triclinic BaFe2O8P2(100) surface (space group P-1), 8.1 Å thin film; DFT (r2SCAN); maximum site-projected spin moment 3.639 Bohr magnetons
monoclinic nickel tungstate (space group P2/c); DFT (r2SCAN); maximum site-projected spin moment 1.674 Bohr magnetons; vs experiment: ordered moment = 2.25 μB (single crystal, for Ni, single-crystal neutron diffraction)
rhombohedral copper chromium disulfide (space group R3m); SCAN; maximum site-projected spin moment 2.964 Bohr magnetons; vs experiment: ordered moment = 2.37 μB (for Cr, by neutron diffraction)
stannite copper manganese tin sulfide; HSE03; maximum site-projected spin moment 4.154 Bohr magnetons; vs experiment: ordered moment = 4.28 μB (single crystal, for Mn, 2 K, single-crystal neutron diffraction)